First-principles data

HSE06 gives cubic SrTiO3 (space group Pm-3m) a mean atomic volume of 11.8 Å³ per atom. In experiments on it, the volume is 11.91 Å³/atom (diffraction).
HSE06 gives rock-salt CdS (space group Fm-3m) a mean atomic volume of 20.3 Å³ per atom. Experiment gives CdS (F-43m) a volume of 24.81 Å³/atom (diffraction).
PBE0 predicts that ordered PbZr$_{0.5}$Ti$_{0.5}$O$_3$ (space group P4mm) has a mean atomic volume of 13.8 Å³ per atom.
r²SCAN gives B2 WTa a mean atomic volume of 16.8 Å³ per atom.